Computed values

Compound & Space group & Case & Functional & Remark & Theoretical band-gap energy [eV] & measured \\
\hline
monoclinic silicon diselenide & P2$_{1}$/c & - & r2SCAN+D3(BJ) & - & 2.6 & SiSe2 (phase not stated): band gap = 2.4 eV \\
monoclinic Pb$_{5}$S$_{4}$Se & C2/m & at the lattice parameters of Ca$_{5}$S$_{4}$Se & DFT (PBEsol) & - & 0.0 & - \\
rhombohedral Cs$_{3}$Li$_{3}$P$_{2}$ & R-3m & - & SCAN+rVV10 & - & 1.8 & - \\
orthorhombic Ba$_{3}$BrPbSbSe$_{2}$ & Immm & - & hybrid DFT (HSE06) & doubtful & 0.4 & - \\
tetragonal CaPd$_{2}$Ti & P4/mmm & - & MS-PBEl & - & 0.0 & - \\
tetragonal AsB$_{2}$P & P-4m2 & external pressure of 8 GPa & DSH & - & 1.8 & - \\
orthorhombic silver thiophosphate & Pmn2$_{1}$ & (100) plane strained biaxially by +1%, remaining dimensions unchanged & r2SCAN+D4 & - & 1.5 & unstrained Ag3PS4 (Pmn21): optical gap = 2.43 eV (at room temperature, by diffuse reflectance) \\
monoclinic Cl$_{6}$HgNb$_{2}$ & C2/m & - & HSE06+D3(BJ) & - & 0.0 & - \\
wolframite-type nickel molybdate & P2/c & - & hybrid DFT (HSE06) & not the ground state & 3.1 & band gap = 1.7 eV (polycrystal, 295 K, optical reflectance edge) \\
YFClI & R3m & - & HISS & - & 4.2 & - \\
calcium oxide & - & sheared by +3% between the [110] and [001] axes & hybrid DFT (HSE06) & - & 5.2 & unstrained CaO (Fm-3m): band gap = 6.9 eV (direct, optical) \\
monoclinic lead metatantalate & C2/m & - & hybrid DFT (HSE06) & - & 4.3 & - \\
cubic scandium niobate & F-43m & - & hybrid DFT (HSE06) & - & 6.1 & ScNbO4 (monoclinic wolframite-type, P2/c): band gap = 4.8 eV (powder, UV-vis diffuse reflectance) \\
orthorhombic AlAsInP & Pmmn & - & DFT (r2SCAN) & - & 0.0 & - \\
rhombohedral BrCl$_{2}$Na & R-3m & - & TASK & - & 2.9 & - \\
triclinic Ba$_{2}$SeSr$_{2}$Te$_{7}$Ti$_{2}$ & P1 & - & DFT (r2SCAN) & - & 1.4 & - \\
monoclinic B$_{2}$F$_{8}$Ta & C2/m & - & DFT (LDA) & doubtful: a missing or small moment may come from starting with too little spin, or none & 0.0 & - \\
monoclinic GeLi$_{2}$Se$_{4}$Th & P2/m & - & TPSSh & - & 1.6 & - \\
orthorhombic AlCaGaSe$_{4}$ & Ama2 & - & DFT (PBEsol) & - & 2.2 & - \\
monoclinic KO$_{6}$Rb & C2/m & - & DFT (LDA) & - & 0.0 & - \\
In2PAs & P21/m & - & sX-LDA & - & 0.5 & - \\
monoclinic O$_{2}$S$_{3}$Sc$_{2}$Sr$_{2}$ & C2/m & - & DD-r2SCANH+SOC & - & 3.6 & - \\
BaFe2PAs & Fmm2 & - & HISS+SOC & - & 0.0 & - \\
monoclinic Ag$_{2}$CdGeSe$_{3}$Te & Cm & +0.8% biaxial strain parallel to (010) & DFT (PBEsol) & - & 0.0 & - \\
hexagonal NiPTi & P-6m2 & - & hybrid DFT (HSE06) & - & 0.0 & - \\
CaSF & C2/m & - & SOGGA & - & 1.9 & - \\
tetragonal H$_{4}$KMgRb & I4mm & external pressure of 10 GPa & SCAN+rVV10 & - & 4.3 & - \\
monoclinic CClGeO$_{2}$ & C2/m & - & DFT (PBEsol) & - & 2.4 & - \\
half-Heusler PtSnZr & - & - & DFT (LDA) & - & 1.0 & - \\
trigonal As$_{2}$Cu$_{2}$Ti & P-3m1 & at the lattice parameters of Cu$_{2}$HfAs$_{2}$ & hybrid DFT (HSE06) & - & 0.0 & - \\
tetragonal Ba$_{3}$O$_{4}$Pd & I4/mmm & - & hybrid DFT (HSE06) & - & 3.6 & - \\
calomel (mercurous chloride) & - & - & M06-SX & - & 4.0 & band gap = 3.5 eV \\